Q: What does MACE-MPA-0 (machine-learned potential) give for hexagonal Zr6CoIn2 intermetallic (P-62m, No. 189)?
A: The bulk modulus is 102 GPa.

Q: What does DFT-HSE06 give for a neutral H vacancy (6-fold site) in Cs3CdH5 (I4/mcm) (36-atom cell)?
A: The theoretical widest gap near the Fermi level is 2.594 eV, the theoretical gap between filled and empty levels is 0.832 eV, the net spin moment of the cell is 1 μB and the largest spin moment on one atom is 0.024 μB.

Task: estimate the vdW-DF2 result for the (001) surface of cotunnite-type MnF2 (Pnma) (13.7 Å film) (remark: not the ground state).
Answer: largest spin moment on one atom 4.557 μB

Q: What does SCAN+rVV10 give for trigonal Nb6Si3S3Te2Se (P31m, No. 157) (remark: doubtful: it includes the strain energy of another functional's geometry)?
A: The energy of formation is -0.6 eV per atom.

Task: estimate the DFT-PBEsol result for monoclinic Y8CoAg2 intermetallic (C2/m, No. 12).
Answer: volume 25 Å³ per atom

Task: estimate the DFT-HSE06 result for rhombohedral barium nickel sulfide (Ba3NiS4) (R-3c, No. 167).
Answer: theoretical band gap 1.7 eV

Task: estimate the DFT (LDA) result for a neutral Se vacancy (next to 2 Al and 1 Ga) in GaAlSSe2 (Cc) (30-atom cell, from the pure elements) (remark: doubtful: it includes the strain energy of another functional's geometry).
Answer: defect formation energy 3.2 eV

Task: estimate the DFT (LDA) result for the (101) facet of tetragonal Ba2TeH2 (I4/mmm, No. 139) (12.4 Å film).
Answer: theoretical smallest direct gap 1.565 eV

Task: estimate the PET-OMAD-S (machine-learned potential) result for the (001) facet of orthorhombic hafnium tantalum germanide (Hf2TaGe6) (C222, No. 21) (6.9 Å film).
Answer: surface energy 1.6 J/m²

Q: What does PET-OMat-S (machine-learned potential) give for rhombohedral BaPd2Au intermetallic (R-3m, No. 166)?
A: The elastic constant C44 is 5.88 GPa and the Poisson's ratio (Hill average) is 0.319.

Q: What does DFT-HSE06 give for the (110) facet of tetragonal Ca2PtAu intermetallic (P4/mmm, No. 123) (7.4 Å film)?
A: The theoretical band gap is 0.0 eV.

Task: estimate the DFT-r2SCAN result for the (110) facet of tetragonal TiCo2Al2 intermetallic (I4mm, No. 107) (11.9 Å film).
Answer: work function 4.5 eV

Task: estimate the DFT-HSE06 result for rhombohedral cadmium mercury zinc sulfide (Cd3HgZnS5) (R3m, No. 160).
Answer: energy of formation -0.7 eV per atom

Task: estimate the HSEsol result for the (11-20) facet of trigonal GaB2P2Sb (P3m1, No. 156) (9.0 Å film).
Answer: electron affinity 4.4 eV

Task: estimate the DFT-HSE06 result for tetragonal RuCo2GeSi2 (P4mm, No. 99).
Answer: density of states within about 0.2 eV of the Fermi level 0.152 states/eV per atom, spin polarisation near the Fermi level 15.76 % and largest spin moment on one atom 1.158 μB

Task: estimate the r2SCAN+rVV10 result for rhombohedral In3GaAs3Sb (R3m, No. 160).
Answer: theoretical gap between filled and empty levels 0.093 eV

Q: What does DFT-HSE06 give for a neutral Cu vacancy (next to 3 Ag and 9 Cu) in Ag3Cu2Al3 (P3m1) (32-atom cell)?
A: The density of states within about 0.4 eV of the Fermi level is 0.241 states/eV per atom.

In the lab, MnGaGe (P4/nmm) shows a = 3.966, c = 5.885 Å.
Q: What does DFT-r2SCAN give for tetragonal manganese gallium germanide (MnGaGe) (P4/nmm, No. 129)?
A: The lattice constant a is 4.014 Å, the lattice constant c is 5.888 Å, the density is 6.906 g/cm³, the mean distance to the nearest neighbour is 2.523 Å and the mean distance from Ga to its 9 nearest neighbours is 2.721 Å.

Task: estimate the DFT-r2SCAN result for a (10-10)-cut slab of RuCoCu intermetallic (about 9 Å thick).
Answer: net moment 0.9 μB per atom

Q: What does MACE-MPA-0 (machine-learned potential) give for TaV5Cr2 (I4/mmm)?
A: The bulk modulus is 213 GPa.

Task: estimate the DFT-r2SCAN result for the (010) facet of orthorhombic TaWMo2 intermetallic (Immm, No. 71) (11.2 Å film).
Answer: work function 4.7 eV

Q: What does PBEsol+DMFT give for the (110) surface of MnPtCuAl (F-43m) (4.2 Å film)?
A: The theoretical band gap is 0.0 eV.

Task: estimate the DFT (LDA) result for O(F) (site 2 of 6) in a sheet of zinc bismuth fluoride (ZnBi2F12) (2.78% O).
Answer: net spin moment of the cell 1 μB

Q: What does DFT-r2SCAN give for rhombohedral TiCu9In2 intermetallic (R-3m, No. 166)?
A: The lattice constant a is 4.864 Å and the lattice constant c is 24.17 Å.